DFT results

With PET-OMAD-S (machine-learned potential), we obtain for gamma-TiCu (space group P4/nmm) (-1.2% biaxial strain in the (100) plane) a volume per atom of 13.7 A^3/atom. Measurements on unstrained TiCu (P4/nmm) find a volume of 14.22 Å³/atom (diffraction).

With r²SCAN+D3(BJ), we obtain for Zr3Te2 (space group I4/mmm) a volume per atom of 25.4 A^3/atom.

With HSE06, we obtain for tetragonal TiSe2 (space group P42/mnm, no. 136) (remark: without LO-TO splitting) a highest-frequency Γ mode without LO–TO splitting of 332 cm⁻¹.

With r2SCAN, we obtain for MgCo2P2 (space group I4/mmm) a unit cell dimension a of 3.727 angstrom, a length of lattice vector c of 9.014 angstrom, a mass per unit volume of 5.413 g/cc and an average nearest-neighbor distance of 2.325 angstrom.

Calculations on monoclinic BeAu2I3Br (space group Cm, no. 8) with PBE0 yield a theoretical E_g of 2.92 eV.

With r2SCAN, we obtain for tetragonal NaAlSnSe4 (space group I-4, no. 82) a volume per atom of 29.6 A^3/atom.

With r²SCAN+rVV10, we obtain for NiIn2S4 (space group C2/m) a formation energy per atom of -0.70 eV atom⁻¹.

With MS-PBEl, we obtain for orthorhombic V3Al4 (space group Immm, no. 71) a formation energy per atom of -0.12 eV atom⁻¹.